DFT results

ordered Mg0.2Cd0.2Hg0.6S [R3m] / DFT-r2SCAN (remark: doubtful) / average lattice thermal conductivity at room temperature: 1.503 W/m-K / lattice contribution to the thermal conductivity normal to the c axis at room temperature: 1.913 W/m-K / lattice contribution to the c-axis thermal conductivity at room temperature: 0.684 W/m-K / directionally averaged lattice thermal conductivity at room temperature without isotope scattering: 1.524 W/m-K
ordered Sr0.5Ca0.5F2 [R-3m] / PET-MAD-S 1.6 (machine-learned potential) / average lattice thermal conductivity at room temperature: 4.296 W/m-K / lattice contribution to the thermal conductivity normal to the c axis at room temperature: 4.391 W/m-K / lattice contribution to the c-axis thermal conductivity at room temperature: 4.107 W/m-K / directionally averaged lattice thermal conductivity at room temperature without isotope scattering: 4.302 W/m-K; vs observed: Sr0.5Ca0.5F2 (alloy, Fm-3m): thermal conductivity = 3.38 W/(m K) (295 K)
CdHgZnSe3 [Imm2] / DFT-r2SCAN (remark: doubtful: two programs disagree under PBEsol) / average lattice thermal conductivity at room temperature: 1.250 W/m-K / directionally averaged lattice thermal conductivity at room temperature without isotope scattering: 1.261 W/m-K
CdHgTe2 [P-4m2], 2 + 2 superlattice / DFT-r2SCAN / average lattice thermal conductivity at room temperature: 1.204 W/m-K / lattice contribution to the thermal conductivity normal to the c axis at room temperature: 1.288 W/m-K / directionally averaged lattice thermal conductivity at room temperature without isotope scattering: 1.208 W/m-K
ordered K0.5Na0.5ZnSb [P-3m1] / DFT-r2SCAN / average lattice thermal conductivity at room temperature: 2.042 W/m-K / lattice contribution to the thermal conductivity normal to the c axis at room temperature: 2.799 W/m-K / lattice contribution to the c-axis thermal conductivity at room temperature: 0.528 W/m-K / directionally averaged lattice thermal conductivity at room temperature without isotope scattering: 2.066 W/m-K
GaAl2P3 [Imm2] / PET-OMat-S+D3(BJ) (machine-learned potential) / average lattice thermal conductivity at room temperature: 40.88 W/m-K / directionally averaged lattice thermal conductivity at room temperature without isotope scattering: 41.79 W/m-K
AlB3N4 [P-43m], at 4 GPa / PET-OMat-S (machine-learned potential) / average lattice thermal conductivity at room temperature: 122.7 W/m-K / directionally averaged lattice thermal conductivity at room temperature without isotope scattering: 129.7 W/m-K
chalcopyrite CuBSe2, -1.5% uniaxial deformation along [001] / PET-OMAD-S+D3(BJ) (machine-learned potential) / average lattice thermal conductivity at room temperature: 8.755 W/m-K / lattice contribution to the thermal conductivity normal to the c axis at room temperature: 8.600 W/m-K / lattice contribution to the c-axis thermal conductivity at room temperature: 9.067 W/m-K / directionally averaged lattice thermal conductivity at room temperature without isotope scattering: 9.193 W/m-K
MgZnO2 [P-3m1], at 5 GPa / PET-OMat-S+D3(BJ) (machine-learned potential) / average lattice thermal conductivity at room temperature: 8.440 W/m-K / lattice contribution to the thermal conductivity normal to the c axis at room temperature: 9.339 W/m-K / lattice contribution to the c-axis thermal conductivity at room temperature: 6.641 W/m-K / directionally averaged lattice thermal conductivity at room temperature without isotope scattering: 8.635 W/m-K
AuAlSe2 [P42/m] / DFT-r2SCAN (remark: doubtful) / average lattice thermal conductivity at room temperature: 2.602 W/m-K / lattice contribution to the thermal conductivity normal to the c axis at room temperature: 1.385 W/m-K / lattice contribution to the c-axis thermal conductivity at room temperature: 5.036 W/m-K / directionally averaged lattice thermal conductivity at room temperature without isotope scattering: 2.625 W/m-K
3R-AgGaO2 / DFT-r2SCAN / average lattice thermal conductivity at room temperature: 23.77 W/m-K / lattice contribution to the thermal conductivity normal to the c axis at room temperature: 20.39 W/m-K / lattice contribution to the c-axis thermal conductivity at room temperature: 30.53 W/m-K / directionally averaged lattice thermal conductivity at room temperature without isotope scattering: 24.10 W/m-K
Al2O3 [P63/mmc], pressurized to 4 GPa / PET-OMat-S (machine-learned potential) / average lattice thermal conductivity at room temperature: 15.76 W/m-K / lattice contribution to the thermal conductivity normal to the c axis at room temperature: 15.70 W/m-K / lattice contribution to the c-axis thermal conductivity at room temperature: 15.88 W/m-K / directionally averaged lattice thermal conductivity at room temperature without isotope scattering: 15.77 W/m-K; vs observed: Al2O3 (corundum, R-3c) at ambient pressure: thermal conductivity = 0.3 W/(cm K) (in the basal plane, 298 K); Al2O3 (α (sapphire), R-3c) at ambient pressure: thermal conductivity = 35 W/(m K) (single crystal, along c); Al2O3 (α, R-3c) at ambient pressure: thermal conductivity = 36 W/(m K) (300 K)
K2NiF4-type Ba2ZrO4, -1% uniaxial deformation along [100] / PET-MAD-S 1.6 (machine-learned potential) / average lattice thermal conductivity at room temperature: 4.169 W/m-K / lattice contribution to the thermal conductivity normal to the c axis at room temperature: 4.661 W/m-K / lattice contribution to the c-axis thermal conductivity at room temperature: 3.186 W/m-K / directionally averaged lattice thermal conductivity at room temperature without isotope scattering: 4.187 W/m-K
GaAlP2 [P-4m2], at 6 GPa / PET-MAD-S 1.6 (machine-learned potential) / average lattice thermal conductivity at room temperature: 61.26 W/m-K / lattice contribution to the thermal conductivity normal to the c axis at room temperature: 65.26 W/m-K / lattice contribution to the c-axis thermal conductivity at room temperature: 53.25 W/m-K / directionally averaged lattice thermal conductivity at room temperature without isotope scattering: 63.01 W/m-K
LiZrPtTl [F-43m] / DFT-r2SCAN / average lattice thermal conductivity at room temperature: 5.031 W/m-K / directionally averaged lattice thermal conductivity at room temperature without isotope scattering: 5.093 W/m-K
BeS [P-3m1] / PET-MAD-S 1.6+D3(BJ) (machine-learned potential) / average lattice thermal conductivity at room temperature: 58.30 W/m-K / lattice contribution to the thermal conductivity normal to the c axis at room temperature: 86.23 W/m-K / lattice contribution to the c-axis thermal conductivity at room temperature: 2.435 W/m-K / directionally averaged lattice thermal conductivity at room temperature without isotope scattering: 59.84 W/m-K
zinc-blende CdTe / DFT-r2SCAN / average lattice thermal conductivity at room temperature: 6.488 W/m-K / directionally averaged lattice thermal conductivity at room temperature without isotope scattering: 6.627 W/m-K; vs observed: thermal conductivity = 6.3 W/(m K) (cubic, 300 K)
PtSeO4 [I-4] / DFT-PBEsol (remark: doubtful: two programs disagree under PBEsol) / average lattice thermal conductivity at room temperature: 8.761 W/m-K / lattice contribution to the thermal conductivity normal to the c axis at room temperature: 11.62 W/m-K / lattice contribution to the c-axis thermal conductivity at room temperature: 3.052 W/m-K / directionally averaged lattice thermal conductivity at room temperature without isotope scattering: 8.799 W/m-K
ordered Ga0.75Al0.25As0.5P0.5 [Cmm2] / PET-OMAD-S (machine-learned potential) / average lattice thermal conductivity at room temperature: 25.04 W/m-K / directionally averaged lattice thermal conductivity at room temperature without isotope scattering: 25.46 W/m-K
Zr2Co2BiSb [P-4m2], 1/1 superlattice / DFT-PBEsol / average lattice thermal conductivity at room temperature: 15.69 W/m-K / lattice contribution to the thermal conductivity normal to the c axis at room temperature: 15.94 W/m-K / lattice contribution to the c-axis thermal conductivity at room temperature: 15.21 W/m-K / directionally averaged lattice thermal conductivity at room temperature without isotope scattering: 16.08 W/m-K
InAl2N3 [I-4m2], -3% uniaxial deformation along [110] / PET-MAD-S 1.6 (machine-learned potential) / average lattice thermal conductivity at room temperature: 102.3 W/m-K / lattice contribution to the thermal conductivity normal to the c axis at room temperature: 124.7 W/m-K / directionally averaged lattice thermal conductivity at room temperature without isotope scattering: 103.0 W/m-K
ordered Hg0.8Mg0.2S [R3m] / DFT-PBEsol (remark: doubtful) / average lattice thermal conductivity at room temperature: 1.727 W/m-K / lattice contribution to the c-axis thermal conductivity at room temperature: 0.792 W/m-K / directionally averaged lattice thermal conductivity at room temperature without isotope scattering: 1.747 W/m-K
AlVO4 [Cmcm] / PET-OMAD-S+D3(BJ) (machine-learned potential) / average lattice thermal conductivity at room temperature: 23.89 W/m-K / directionally averaged lattice thermal conductivity at room temperature without isotope scattering: 23.92 W/m-K
cubic InP [F-43m], (110) biaxial strain, ε = -0.75% / PET-MAD-S 1.6 (machine-learned potential) / average lattice thermal conductivity at room temperature: 73.47 W/m-K / directionally averaged lattice thermal conductivity at room temperature without isotope scattering: 74.25 W/m-K; vs observed: unstrained InP (zincblende, F-43m): thermal conductivity = 70 W/(m K) (300 K)